Task: estimate the HSE06 result for SrAuAs (P6₃/mmc).
Answer: lowest optical phonon at the zone centre (negative if imaginary) 50.65 cm⁻¹

Q: What does PET-MAD-S 1.6 (machine-learned potential) give for In₅GaAs₃PSb₂ (P1) (biaxial ε∥ = -1.2%, (010) plane)?
A: The lowest optical phonon at the zone centre (negative if imaginary) is 44.85 cm⁻¹.

Task: estimate the PBEsol result for TiNbVW (F-43m) (P = 4.5 GPa).
Answer: lowest optical phonon at the zone centre (negative if imaginary) 174.4 cm⁻¹

Q: What does PET-OMat-S (machine-learned potential) give for Ta₂Mo₂CN (Imm2)?
A: The lowest optical phonon at the zone centre (negative if imaginary) is 101.0 cm⁻¹.

Task: estimate the PBEsol result for GaAlPBi (P3m1).
Answer: lowest optical phonon at the zone centre (negative if imaginary) 43.04 cm⁻¹

Task: estimate the PBEsol result for ScAlN₂ (P2/m).
Answer: lowest optical phonon at the zone centre (negative if imaginary) 169.9 cm⁻¹, mean lattice thermal conductivity at 300 K 13.43 W/(m K) and mean lattice thermal conductivity at 300 K with a single isotope of each element 13.44 W/(m K)

Q: What does AM05 give for Co₂TiSi₂ (I4/mmm)?
A: The lowest optical phonon at the zone centre (negative if imaginary) is 182.3 cm⁻¹.

Task: estimate the MACE-MPA-0 (machine-learned potential) result for ZrGeO4 (Cmmm).
Answer: lowest optical phonon at the zone centre (negative if imaginary) 134.6 cm⁻¹

Task: estimate the HSE06 result for Ba₃La (Fm-3m).
Answer: lowest optical phonon at the zone centre (negative if imaginary) 60.93 cm⁻¹

Task: estimate the PET-OMat-S (machine-learned potential) result for L10 CoPt (P4/mmm).
Answer: lowest optical phonon at the zone centre (negative if imaginary) 150.6 cm⁻¹

Q: What does PBEsol give for Pt₃S₂ (R32)?
A: The lowest optical phonon at the zone centre (negative if imaginary) is 100.8 cm⁻¹.

Task: estimate the SevenNet-l3i5 (machine-learned potential) result for MgCaZn3O5 (Imm2).
Answer: lowest optical phonon at the zone centre (negative if imaginary) 68.42 cm⁻¹

Task: estimate the rev-vdW-DF2 result for CsLiSe (P4/nmm).
Answer: lowest optical phonon at the zone centre (negative if imaginary) 57.26 cm⁻¹

Task: estimate the r²SCAN result for NbGa3 (I4/mmm) (-0.8% uniaxial strain along [001]).
Answer: lowest optical phonon at the zone centre (negative if imaginary) 89.51 cm⁻¹

Q: What does r²SCAN give for cesium hexafluoroiodate(V) (CsIF₆) (R-3)?
A: The lowest optical phonon at the zone centre (negative if imaginary) is -76.11 cm⁻¹, the mean electronic relative permittivity is 2.336, the long-wavelength refractive index (mean over directions) is 1.528 and the birefringence (extraordinary less ordinary index) is 0.022.

Task: estimate the r²SCAN result for MgZn₂In₂O₆ (R3m) (biaxial ε∥ = -2%, (11-20) plane).
Answer: lowest optical phonon at the zone centre (negative if imaginary) 55.35 cm⁻¹, mean electronic relative permittivity 4.069 and long-wavelength refractive index (mean over directions) 2.017

Task: estimate the r²SCAN result for Mg₂Cd₂ZnTe₅ (R3m).
Answer: lowest optical phonon at the zone centre (negative if imaginary) 21.67 cm⁻¹

Q: What does PET-OMat-S (machine-learned potential) give for AlB2-type scandium diboride (P6/mmm) (biaxial ε∥ = -1.6%, (0001) plane)?
A: The lowest optical phonon at the zone centre (negative if imaginary) is 412.8 cm⁻¹.

Task: estimate the PET-OMAD-S (machine-learned potential) result for CaYS₂ (P6₃/mmc).
Answer: lowest optical phonon at the zone centre (negative if imaginary) 70.79 cm⁻¹

Task: estimate the vdW-DF2 result for Na₂MgSbH (P4/mmm).
Answer: lowest optical phonon at the zone centre (negative if imaginary) -473.2 cm⁻¹

Q: What does PBEsol give for phenacite-type trigermanium tetranitride ([1-100], [11-20] shear strain component = +1.2%)?
A: The lowest optical phonon at the zone centre (negative if imaginary) is 104.9 cm⁻¹, the mean electronic relative permittivity is 5.186 and the long-wavelength refractive index (mean over directions) is 2.277.
Experiment gives unstrained Ge3N4 (Fd-3m) a refractive index of 2.4 (Brillouin scattering combined with laser ultrasonics).

Q: What does r²SCAN give for CuY₃N₂S₂ (P-4m2)?
A: The lowest optical phonon at the zone centre (negative if imaginary) is 49.43 cm⁻¹.

Task: estimate the PBEsol result for YIn₂ScO₆ (P1).
Answer: lowest optical phonon at the zone centre (negative if imaginary) 90.22 cm⁻¹, mean electronic relative permittivity 4.596 and long-wavelength refractive index (mean over directions) 2.144

Task: estimate the r²SCAN result for Zr2P2O (C2/m) (-3% biaxial strain in the (100) plane, other dimensions held).
Answer: lowest optical phonon at the zone centre (negative if imaginary) 111.9 cm⁻¹